Within RPBE//rev-vdW-DF2, IrSi (110) (Pnma) (outer planes as cut: Si/Si/Ir2/Si at depths of 0.0/0.4/0.9/1.4 Å, axes: 5.6 × 3.3 × 6.3 Å) (remark: not checked against measurements) is found to have an E_vac − EF of 4.54 eV. In the lab, IrSi (Pnma) shows a work function of 5.08 eV (photoemission in UHV).

Within RPBE ΔSCF on r2SCAN+rVV10 geometries, a C atom (in C5H14AlO; bonded to H, O and 2 C) of reacted AlMe2(OiPr) (turned into C5H14AlO (with H from the slab, on O)) on TiN(111), with a full layer of O in the places of the next N, and H on one O in three (coverage 1.08 per nm²) (remark: not checked against measurements; an idealized termination; other products may be lower; the hole is probably overscreened in this small cell) is found to have a core-level C 1s binding-energy shift (relative to C bonded to H, O and 2 C in gaseous AlMe2(OiPr), after adding the adsorbate-free surface's work function) of -0.58 eV.

Within DFT (r2SCAN), the asymmetric 43.2° grain boundary (5 -8 4)/(-10 -2 1) (Σ35) in fluorite AuAl2 is found to have a largest interstitial site radius, center to nearest nucleus of 2.63 angstrom.

Within r2SCAN+rVV10, a slab model of the orthorhombic Pca21 HfO₂ (100) surface (free-standing, 6 cation layers) (polarization along c, NH₃ adsorbed on both sides, 1 per side per 25 Å² surface cell) (remark: not checked against measurements) is found to have a surface energy per unit area (mean of both faces, relative to the crystal and free NH3 at 0 K) of 1.10 J/m², a relative energy (references: bulk monoclinic P21/c and free NH₃, 0 K) of 332.8 meV per cation, a bulk energy of the parent phase with respect to monoclinic P21/c bulk of 44.8 meV per cation and an energy of adsorption on the initially bare film, per NH₃ (negative when energetically favoured) of -1.404 eV.

the rubidium–silver neutral-atom pair in isolation (lowest electronic state found, head-on collision, vs. center-of-mass energy) was studied in scalar-relativistic PBE0 (remark: not checked against measurements), where its r_min at 1000 eV equals 0.671 angstrom and its r_min at 3000 eV equals 0.4741 angstrom.

the product complex of the gas-phase silylation Cu(acac)2 + SiH4 → Cu(SiH3)(acac) + Hacac (doublet; Hacac: acetylacetone (enol), acac: acetylacetonate) was studied in r2SCAN-D4//ωB97X-D3(BJ) (remark: not checked against measurements), where its enthalpy at 298 K with respect to the infinitely separated reactants equals 65.1 kJ/mol.

Within DFT (r2SCAN), ZnO (wurtzite), Na content 4.17% and Sc content 4.17% of cation sites (cell and ions relaxed to zero stress, single Zn₄₄Na₂Sc₂O₄₈ SQS cell) (remark: not checked against measurements) is found to have a static dielectric constant perpendicular to c at fixed strain of 8.62 and a static k value along c at fixed strain of 9.79.

Within DFT (r2SCAN), the 10 O atoms (those within 4 Å of the defect) at an O vacancy (charge 0; the missing O was bonded to 1 In, 1 Ga and 2 Zn; nearest metals Ga at 1.6 Å, Zn at 1.8 Å, In at 2.2 Å, Zn at 2.6 Å and Ga at 3.5 Å) in a-InGaZnO₄ (low density, 5.53 g/cc) (remark: not checked against measurements; a learned potential made the glass) is found to have an average defect-induced change in the initial-state O 1s binding energy of the same atoms of -0.03 eV.